PBE run on RuIr₂Co in C2/m, biaxially strained by +1.6% in the (001) plane finished: density of states within about 0.2 eV of the Fermi level = 1.183 states/eV per atom, mean Fermi velocity = 4.082 10⁵ m/s, spin polarisation near the Fermi level = -12.41 %, largest spin moment on one atom = 1.360 μB, energy relative to the unstrained cell = 12.00 meV/atom, mean in-plane stress, positive in tension = 8.672 GPa
HSE06 run on orthorhombic LaScO3 in Pnma, +3% uniaxial strain along [001], other dimensions held finished: computed band gap = 5.72 eV [expt.: unstrained LaScO3 (Pnma): band gap 6.0 eV (onset of optical conductivity)]
r²SCAN run on hafnium mononitride in P6₃/mmc, +2.4% strain applied along the [0001] axis (remark: without LO-TO splitting) finished: highest zone-center phonon frequency = 605 cm⁻¹
PBEsol run on PdAu in R-3m, +2.4% biaxial strain in the (10-10) plane finished: lattice constant a = 2.779 Å, lattice constant c = 14.04 Å, density = 15.70 g/cm³, mean distance to the nearest neighbour = 2.779 Å, shortest distance from Pd to its first shell of neighbours = 2.779 Å, longest distance from Pd to its first shell of neighbours = 2.888 Å
PBEsol run on V₃Mn₃Sn₂ in P-6m2 finished: volume = 14.1 Å³ per atom
PBE+D3(BJ) run on CdHgZnS₃ in P3m1 finished: hole mass (harmonic mean over directions) = 0.233 m_e
LDA run on W₃AlC₂ in P6₃/mmc, -2.4% strain along [0001], no Poisson relaxation finished: density of states within about 0.4 eV of the Fermi level = 0.630 states/eV per atom
PBE+D3(BJ) run on ordered MgS₀.₅Te₀.₅ in P3m1 finished: volume = 27.1 Å³ per atom
PBEsol run on ordered Ga₀.₇₅Al₀.₂₅N in Pm finished: shortest distance from Ga to its first shell of neighbours = 1.935 Å, longest distance from Ga to its first shell of neighbours = 1.961 Å
SevenNet-l3i5 (machine-learned potential) run on In₅GaN₆ in Cm finished: formation energy = -0.02 eV per atom
PBE run on Y2InBN4 in Cm finished: volume = 18.4 Å³ per atom
PBE+U run on K2AgFeF6 in I4/mmm finished: largest spin moment on one atom = 4.390 μB
r2SCAN+rVV10 run on LaPt₃B in P6/mmm, biaxially strained by +0.8% in the (0001) plane finished: density of states within about 0.2 eV of the Fermi level = 0.396 states/eV per atom
LDA run on Bi₃SbS₃Te₃ in R3m, +1% strain applied along the [1-100] axis (remark: doubtful) finished: hole mass (harmonic mean over directions) = 0.197 m_e
PBE run on SrCaCo2O4 in I4/mmm finished: formation energy = -1.81 eV per atom
PBEsol run on AgAl in Cmmm, external pressure of 2.5 GPa finished: computed band gap = 0.00 eV